Simulation summary

formula & symmetry & case & functional & remark & result & lab value \\
\hline
tetragonal ordered TiTa0.5Nb0.5Ge2As2 & I4mm & - & PET-MAD-S 1.6 (machine-learned potential) & - & Voigt–Reuss–Hill shear modulus 77.46 GPa; Young's modulus (Voigt–Reuss–Hill average) 189.6 GPa; highest Γ-point phonon frequency of the simulation cell 286.1 cm-1; ΔH_mix relative to TiNbGe2As2 (P4mm) and TiTaGe2As2 (P4mm) 0.047 meV per atom; ν (Hill average) 0.224; longitudinal sound velocity vl (polycrystalline) 5.256 km s⁻¹ & - \\
alpha-Sr2VO4 & I4/mmm & +1% biaxial strain in the (001) plane & r2SCAN+rVV10 & - & calculated energy band gap 0.00 eV & Sr2VO4 (I4/mmm): band gap 0.2 eV (film, optical conductivity) \\
GaBP2 & P-4m2 & +1% uniaxial strain along [001] & MN12-SX & - & calculated energy band gap 1.00 eV & - \\
orthorhombic ordered Zn0.4Cd0.6S0.2Se0.8 & Imm2 & - & HSE & - & length of lattice vector a 4.169 angstrom; lattice parameter b 20.96 angstrom; lattice parameter c 5.915 angstrom; density ρ 5.244 g/cm³; mean distance to the closest neighbouring atom 2.500 angstrom; shortest Zn nearest-neighbour distance 2.467 angstrom & - \\
tetragonal RuCo3Al4 & P4/mmm & - & vdW-DF-cx & - & mean atomic volume 12.0 Å³/atom & - \\
trigonal In6As5N & P31m & +0.5% (10-10) biaxial strain & GFN1-xTB (tight binding) & - & mean atomic volume 25.6 Å³/atom & - \\
rhombohedral MnHfCl6 & R-3 & - & WC & - & magnetization M 0.62 μB per atom & - \\
tetragonal Mg4RhCu & I422 & - & MACE-MPA-0 (machine-learned potential) & without LO-TO splitting & ω_max(Γ) 263 cm-1 & - \\